Simulation summary

Cu3Ag2Ru (space group #156), (0001) in-plane biaxial strain of +2.4% by DFT-PBEsol (remark: doubtful) -> largest local spin magnetic moment μ_spin 0.590 μ_B, E_strain 14.65 meV/atom
2H delafossite copper(I) chromite, +−+− spin arrangement by DFT-PBEsol -> largest local spin magnetic moment μ_spin 2.808 μ_B, energy relative to the ferromagnetically initialized state -2.584 meV per Cr atom [measured: CuCrO2 (R-3m): ordered moment = 2.8 μB (for Cr, give or take 0.2, the largest moment of an elliptical helix, at 5 K, by neutron diffraction, on a single crystal)]